First-principles data

rVV10 gives Bi₂S₂BrI [Pmm2, #25] (remark: doubtful: it relaxed to a cell whose proportions differ from the given one's by over 8%) a volume of 33.2 Å³/atom. DFT-LDA predicts that Ba2SrO3 [Cmcm] (at 3 GPa) has a volume of 17.7 Å³/atom. r2SCAN+rVV10 predicts that CdZn2S3 [P3m1] (at 1.5 GPa) has a volume of 20.7 Å³/atom. GGA-PBEsol gives MoSi [P213] a volume of 14.1 Å³/atom. HSE predicts that Pt [P6₃/mmc, #194] has a volume of 15.2 Å³/atom. As measured, Pt (Fm-3m) has a volume of 15.08 Å³/atom (diffraction). r2SCAN+rVV10 predicts that RhSn₂ [Fm3̄m, #225] has a volume of 21.1 Å³/atom. Experimentally, RhSn2 (I4/mcm) has a volume of 19.37 Å³/atom (diffraction). PET-OMat-S (machine-learned potential) gives Hf₃Si₂ [P4/mbm, #127] (-0.5% equibiaxial strain in (001)) a volume of 18.0 Å³/atom. PET-OMAD-S (machine-learned potential) predicts that W₃Ti [Pm3̄n, #223] has a volume of 15.8 Å³/atom. GGA-PBEsol gives Li2CdGeSe2Te2 [C2] a volume of 26.8 Å³/atom. BEEF-vdW predicts that Li₂SnGeSe₃S [Cm, #8] (-1.6% equibiaxial strain in (100)) has a volume of 24.5 Å³/atom. GGA-PBEsol predicts that Mg2Ag4Si2Se5S3 [P1] has a volume of 23.0 Å³/atom. rMS-RPBEl gives Mg₂WO₅ [Cmcm, #63] a volume of 12.4 Å³/atom. EAM (force field) predicts that Mg₂Cu₂Al [Immm, #71] has a volume of 17.7 Å³/atom. SevenNet-l3i5 (machine-learned potential) predicts that Sc₄PdAu₃Ag₄ [Imm2, #44] has a volume of 18.7 Å³/atom. HSE gives LuScIn₄S₈ [C2/m, #12] a volume of 24.0 Å³/atom. GGA-PBEsol predicts that cubic perovskite SrGeO₃ (at 10 GPa) has a volume of 10.5 Å³/atom. In the lab, SrGeO3 (C2/c) at ambient pressure shows a volume of 15.91 Å³/atom (293 K, diffraction).